Simulation summary

| crystal | symmetry | case | observed | functional | remark | result |
|---|---|---|---|---|---|---|
| Rb2SiF6 | Fm-3m | on the lattice of K2SiF6 | - | PBEsol | doubtful | hole conductivity effective mass (directional harmonic mean) 6.519 m0 |
| CdHgS2 | P3m1 | - | - | r2SCAN | - | theoretical Eg 0.63 eV |
| beta-NaN3 | - | uniaxial strain ε = +2% along [0001] | - | mBJ | - | effective mass of electrons 2.12 m0 |
| PtS | P42/mmc | uniaxial strain ε = +0.5% along [001] | - | PBEsol | - | bulk modulus B 149 GPa |
| NaHF2 | R-3m | - | volume = 11.98 Å³/atom (diffraction) | PET-OMAD-S (machine-learned potential) | - | volume per atom 12.1 Å^3/atom |
| TiMo | Cmmm | - | - | PBEsol | - | volume per atom 15.4 Å^3/atom |
| ordered YSc0.5Al0.5N2 | R-3m | - | - | LDA | doubtful: the gap is so narrow that the bands may be crossed or inverted | theoretical Eg 0.12 eV |
| WSiC2 | P3m1 | - | - | PBEsol | - | elastic constant C33 512.5 GPa; elastic constant C44 50.39 GPa; Poisson's ratio (Voigt–Reuss–Hill average) 0.327; longitudinal acoustic velocity (polycrystalline average) 6.534 km s⁻¹; transverse sound velocity vt of the polycrystalline aggregate 3.311 km s⁻¹; elastic Debye temperature θD 490.1 K |
| zinc-blende AlSb | - | +5.4% [001]/[110] shear strain | unstrained AlSb (F-43m): hole mass = 0.4 m_e (mean value), shear modulus = 32.5 GPa (isotropic average), Young's modulus = 83 GPa (polycrystal, 298 K) | PBEsol | - | hole conductivity effective mass (directional harmonic mean) 0.176 m0; isotropic shear modulus μ (Hill approximation) 29.09 GPa; E_Hill 73.85 GPa; E_strained − E_unstrained 9.888 meV per atom; shear stress σs 2.012 GPa |
| CdAg | Pm-3m | - | a = 3.332 Å (β' (B2), stable below 210 °C) | PBEsol | - | lattice constant a 3.312 angstrom; crystal density 10.07 g/cm3; ⟨dNN⟩ 2.868 angstrom; Cd–neighbour distance averaged over the 8 closest atoms 2.868 angstrom |
| ScGaAl2N4 | P-42m | - | - | PBE | - | effective mass of electrons 0.29 m0 |
| rock-salt ZrN | - | at p = 10 GPa | ZrN (Fm-3m) at ambient pressure: C11 = 471 GPa (295 K, neutron scattering), C12 = 88 GPa (295 K, neutron scattering), Poisson's ratio = 0.25; ZrN (cubic rocksalt, Fm-3m) at ambient pressure: shear modulus = 157 GPa; ZrN (cubic, Fm-3m) at ambient pressure: Young's modulus = 500 GPa; ZrN (rock salt, Fm-3m) at ambient pressure: C44 = 138 GPa | PET-OMAD-S (machine-learned potential) | - | isotropic shear modulus μ (Hill approximation) 147.8 GPa; E_Hill 377.6 GPa; elastic constant C11 627.7 GPa; elastic constant C12 110.6 GPa; elastic constant C44 99.78 GPa; Poisson's ratio (Voigt–Reuss–Hill average) 0.278 |
| vacancy-ordered double perovskite Cs2TeI6 | - | at p = 2 GPa | - | MACE-MPA-0 (machine-learned potential) | - | volume per atom 42.6 Å^3/atom |
| WC-type NbN | P-6m2 | biaxially strained by +2% in the (11-20) plane | - | PBEsol | - | (11-20) out-of-plane strain -1.079 % |
| CaZn2N2 | P-3m1 | - | - | PET-MAD-S 1.6 (machine-learned potential) | - | volume per atom 12.3 Å^3/atom |
| TiRu3Nb2 | P-3m1 | - | - | PBEsol | - | softest optical mode frequency at q = 0 (negative if unstable) 72.32 cm-1 |
| rock-salt NbC | Fm-3m | +2.4% uniaxial strain along [110] | - | PBE | - | electronic density of states near the Fermi level (within about 0.2 eV) 0.371 states/eV per atom; mean Fermi velocity ⟨vF⟩ 7.900 10⁵ m/s; direction-averaged Drude plasma frequency 7.456 eV; bulk resistivity × MFP, directional mean 7.163 10⁻¹⁶ Ω m² |
| Sr2CaN2 | I4/mmm | - | - | RPBE+D3 | - | electronic density of states near the Fermi level (within about 0.2 eV) 0.682 states/eV per atom |
| LuIn3 | Pm-3m | - | - | PET-OMAD-S (machine-learned potential) | - | bulk modulus B 63 GPa |
| Ti3Al | P63/mmc | - | band gap = 0 eV (metallic, no gap) | WC | - | theoretical Eg 0.00 eV |
| Zn2SiO4 | Fd-3m | - | - | PBEsol | - | hole conductivity effective mass (directional harmonic mean) 1.119 m0 |
| ZrInN2 | P4/nmm | 2 + 2 superlattice | - | LDA | - | volume per atom 12.1 Å^3/atom |
| breithauptite (NiSb) | P63/mmc | uniaxial strain ε = -3% along [0001] | unstrained NiSb (P63/mmc): volume = 17.22 Å³/atom (diffraction) | PBEsol | - | volume per atom 16.6 Å^3/atom |
| ordered Mo0.5W0.5Si2 | Cmmm | - | - | PBEsol | - | isotropic shear modulus μ (Hill approximation) 195.6 GPa; E_Hill 455.6 GPa; direction-averaged Drude plasma frequency 2.604 eV; bulk resistivity × MFP, directional mean 48.93 10⁻¹⁶ Ω m²; Poisson's ratio (Voigt–Reuss–Hill average) 0.164; longitudinal acoustic velocity (polycrystalline average) 7.730 km s⁻¹ |